Simulation summary

We ran SevenNet-0 (machine-learned potential) on hexagonal NaLiTe in P-62m and found that its elastic constant C44 is 10.04 GPa and its Poisson's ratio (Hill average) is 0.276.

When trigonal Cd₅Zn₃S₃Se₅ in P3m1 is calculated with PET-MAD-S 1.6 (machine-learned potential), the elastic constant C44 is 15.61 GPa and the Poisson's ratio (Hill average) is 0.351.

When rhombohedral InGa₄PAs₄ in R3m is calculated with PET-OMat-S+D3(BJ) (machine-learned potential), the elastic constant C44 is 30.43 GPa, the Poisson's ratio (Hill average) is 0.273, the Vickers hardness (empirical estimate) is 5.281 GPa, the longitudinal speed of sound in a polycrystal is 4.673 km/s, the transverse speed of sound in a polycrystal is 2.612 km/s and the elastic Debye temperature is 302.4 K.

We ran PBEsol on cubic Y₂FeGa₆ in Fm-3m and found that its elastic constant C44 is 19.52 GPa, its largest spin moment on one atom is 1.544 μB, its Poisson's ratio (Hill average) is 0.330, its longitudinal speed of sound in a polycrystal is 4.569 km/s, its transverse speed of sound in a polycrystal is 2.299 km/s and its elastic Debye temperature is 295.9 K.

When rhombohedral Ti₃Mo₂ in R-3m is calculated with MACE-MPA-0 (machine-learned potential), the elastic constant C44 is 49.11 GPa, the Poisson's ratio (Hill average) is 0.346, the longitudinal speed of sound in a polycrystal is 5.592 km/s, the transverse speed of sound in a polycrystal is 2.716 km/s and the elastic Debye temperature is 359.2 K. As measured, Ti0.6Mo0.4 (alloy, bcc (β), Im-3m) has a Debye temperature of 365 K (calorimetric, low-temperature specific heat).

When trigonal Ti₆Ta₂Mo in P-3 is calculated with EAM (force field) (remark: doubtful), the elastic constant C44 is 35.68 GPa, the Poisson's ratio (Hill average) is 0.345, the longitudinal speed of sound in a polycrystal is 4.889 km/s, the transverse speed of sound in a polycrystal is 2.379 km/s and the elastic Debye temperature is 305.8 K.

When hexagonal LaRhGa in P-62m is calculated with PET-MAD-S 1.6 (machine-learned potential), the elastic constant C44 is 39.48 GPa, the Poisson's ratio (Hill average) is 0.341, the longitudinal speed of sound in a polycrystal is 3.334 km/s, the transverse speed of sound in a polycrystal is 1.639 km/s and the elastic Debye temperature is 200.0 K.

We ran PET-OMat-S (machine-learned potential) on tetragonal Mg₂AuGaSe₄ in I-42m and found that its elastic constant C44 is 23.01 GPa, its Poisson's ratio (Hill average) is 0.340, its longitudinal speed of sound in a polycrystal is 3.836 km/s, its transverse speed of sound in a polycrystal is 1.888 km/s and its elastic Debye temperature is 212.7 K.

When cubic RhIn₂ in Fm-3m is calculated with PBEsol, the elastic constant C44 is 31.98 GPa, the Poisson's ratio (Hill average) is 0.367, the longitudinal speed of sound in a polycrystal is 4.121 km/s, the transverse speed of sound in a polycrystal is 1.890 km/s and the elastic Debye temperature is 231.2 K.

When PtAu8Ag6 in R-3 is calculated with PET-OMAD-S (machine-learned potential), the elastic constant C44 is 19.83 GPa, the Poisson's ratio (Hill average) is 0.455, the longitudinal speed of sound in a polycrystal is 3.201 km/s, the transverse speed of sound in a polycrystal is 0.917 km/s and the elastic Debye temperature is 121.1 K.

We ran EAM (force field) on rhombohedral Co₂AgAl₄ in R3m (remark: doubtful: it relaxed to a cell whose proportions differ from the given one's by over 8%) and found that its elastic constant C44 is 38.13 GPa, its Poisson's ratio (Hill average) is 0.320, its longitudinal speed of sound in a polycrystal is 5.489 km/s, its transverse speed of sound in a polycrystal is 2.825 km/s and its elastic Debye temperature is 381.4 K.

We ran PET-OMat-S (machine-learned potential) on tetragonal RuNiGe₄ in I4/mcm and found that its elastic constant C44 is 22.21 GPa and its Poisson's ratio (Hill average) is 0.335.

When tetragonal WAgCu in I4mm is calculated with EAM (force field), the elastic constant C44 is 65.73 GPa, the Poisson's ratio (Hill average) is 0.355, the longitudinal speed of sound in a polycrystal is 3.754 km/s, the transverse speed of sound in a polycrystal is 1.780 km/s and the elastic Debye temperature is 237.7 K.

We ran rVV10 on rhombohedral BaTl₂S₂ in R-3m and found that its elastic constant C44 is 23.46 GPa and its Poisson's ratio (Hill average) is 0.275.

When PdCuIn4 in I422 is calculated with PET-OMAD-S (machine-learned potential), the elastic constant C44 is 14.07 GPa, the Poisson's ratio (Hill average) is 0.389, the longitudinal speed of sound in a polycrystal is 3.437 km/s, the transverse speed of sound in a polycrystal is 1.465 km/s and the elastic Debye temperature is 183.1 K.

When tetragonal Fe₂CoPtNi₂ in P4mm is calculated with MACE-MPA-0 (machine-learned potential), the elastic constant C44 is 106.0 GPa, the Poisson's ratio (Hill average) is 0.329, the longitudinal speed of sound in a polycrystal is 5.116 km/s, the transverse speed of sound in a polycrystal is 2.583 km/s and the elastic Debye temperature is 374.3 K.

We ran PET-OMAD-S (machine-learned potential) on rhombohedral TiCu₂Al₄ in R3m and found that its elastic constant C44 is 45.47 GPa, its Poisson's ratio (Hill average) is 0.318, its longitudinal speed of sound in a polycrystal is 5.815 km/s, its transverse speed of sound in a polycrystal is 3.002 km/s and its elastic Debye temperature is 408.7 K.

When tetragonal W₈Ru in I4/mmm is calculated with PET-MAD-S 1.6 (machine-learned potential), the elastic constant C44 is 123.3 GPa, the Poisson's ratio (Hill average) is 0.280, the longitudinal speed of sound in a polycrystal is 4.759 km/s, the transverse speed of sound in a polycrystal is 2.632 km/s and the elastic Debye temperature is 348.8 K.

We ran SevenNet-l3i5 (machine-learned potential) on Be2SeTe in I-42d and found that its elastic constant C44 is 44.37 GPa, its Poisson's ratio (Hill average) is 0.243, its longitudinal speed of sound in a polycrystal is 4.733 km/s, its transverse speed of sound in a polycrystal is 2.759 km/s and its elastic Debye temperature is 334.3 K.

We ran PET-OMAD-S (machine-learned potential) on rhombohedral Cs₄BeP₂ in R-3m and found that its elastic constant C44 is 5.16 GPa, its Poisson's ratio (Hill average) is 0.309, its longitudinal speed of sound in a polycrystal is 2.598 km/s, its transverse speed of sound in a polycrystal is 1.366 km/s and its elastic Debye temperature is 134.7 K.

We ran SevenNet-0 (machine-learned potential) on rhombohedral In₄Bi₃SbO₈ in R-3m and found that its elastic constant C44 is 10.56 GPa, its highest zone-centre vibration of the computed cell is 519.2 cm⁻¹, its energy of mixing from InBiO2 and InSbO2 in the R-3m structure is 1.786 meV/atom, its Poisson's ratio (Hill average) is 0.393, its longitudinal speed of sound in a polycrystal is 4.053 km/s and its transverse speed of sound in a polycrystal is 1.705 km/s.

We ran SevenNet-l3i5 (machine-learned potential) on Sc4Ga2O in I4/mmm and found that its elastic constant C44 is 13.32 GPa, its Poisson's ratio (Hill average) is 0.364, its longitudinal speed of sound in a polycrystal is 5.373 km/s, its transverse speed of sound in a polycrystal is 2.481 km/s and its elastic Debye temperature is 312.6 K.

We ran PBEsol on ZnSnSb2 in I-42d and found that its elastic constant C44 is 30.35 GPa, its Poisson's ratio (Hill average) is 0.285, its longitudinal speed of sound in a polycrystal is 3.714 km/s, its transverse speed of sound in a polycrystal is 2.035 km/s and its elastic Debye temperature is 214.9 K. When it is measured, the longitudinal speed of sound is 4.03 km/s (corrected for porosity, at room temperature, by ultrasonic pulse echo, on a sintered polycrystal of 85% density), the transverse speed of sound is 2.3 km/s (corrected for porosity, at room temperature, by ultrasonic pulse echo, on a sintered polycrystal of 85% density) and the Debye temperature is 243 K (polycrystal, from elastic constants, from pulse-echo speeds of sound extrapolated to zero porosity).

When rhombohedral Cd₂In₂O₅ in R3m is calculated with MACE-MPA-0 (machine-learned potential), the elastic constant C44 is 23.86 GPa, the Poisson's ratio (Hill average) is 0.396, the longitudinal speed of sound in a polycrystal is 4.853 km/s, the transverse speed of sound in a polycrystal is 2.016 km/s and the elastic Debye temperature is 273.2 K.

When tetragonal Mg₂Rh₅AlB₂ in P4/mbm is calculated with PET-OMAD-S (machine-learned potential), the elastic constant C44 is 91.72 GPa and the Poisson's ratio (Hill average) is 0.280.

We ran PET-MAD-S 1.6 (machine-learned potential) on Pd7Ag6 in R-3m and found that its elastic constant C44 is 14.98 GPa, its Poisson's ratio (Hill average) is 0.387, its longitudinal speed of sound in a polycrystal is 3.936 km/s, its transverse speed of sound in a polycrystal is 1.692 km/s and its elastic Debye temperature is 222.0 K.

We ran PET-OMat-S (machine-learned potential) on tetragonal Fe₅Co₃Pd₂ in P4/mmm and found that its elastic constant C44 is 103.3 GPa, its Poisson's ratio (Hill average) is 0.316, its longitudinal speed of sound in a polycrystal is 5.418 km/s, its transverse speed of sound in a polycrystal is 2.811 km/s and its elastic Debye temperature is 404.3 K.

When tetragonal SrRuP in P4/nmm is calculated with SevenNet-0 (machine-learned potential), the elastic constant C44 is 3.57 GPa, the Poisson's ratio (Hill average) is 0.319, the longitudinal speed of sound in a polycrystal is 3.326 km/s, the transverse speed of sound in a polycrystal is 1.713 km/s and the elastic Debye temperature is 194.5 K.

When rhombohedral HgSnBi₂ in R-3m is calculated with PET-OMat-S (machine-learned potential) (remark: doubtful: it relaxed to a cell whose proportions differ from the given one's by over 8%), the elastic constant C44 is 11.50 GPa, the Poisson's ratio (Hill average) is 0.407, the longitudinal speed of sound in a polycrystal is 2.227 km/s, the transverse speed of sound in a polycrystal is 0.880 km/s and the elastic Debye temperature is 94.18 K.

When rhombohedral K₅AuP₂ in R-3m is calculated with PET-OMat-S (machine-learned potential), the elastic constant C44 is 5.49 GPa, the Poisson's ratio (Hill average) is 0.305, the longitudinal speed of sound in a polycrystal is 3.210 km/s, the transverse speed of sound in a polycrystal is 1.700 km/s and the elastic Debye temperature is 180.1 K.

When Co3PdNi in R3m is calculated with PET-OMat-S (machine-learned potential), the elastic constant C44 is 72.95 GPa and the Poisson's ratio (Hill average) is 0.294.

When CaFeNiAs2 in I-4m2 is calculated with PET-OMat-S (machine-learned potential) (remark: not the ground state), the elastic constant C44 is 43.37 GPa, the Poisson's ratio (Hill average) is 0.262, the longitudinal speed of sound in a polycrystal is 4.545 km/s, the transverse speed of sound in a polycrystal is 2.583 km/s and the elastic Debye temperature is 333.4 K.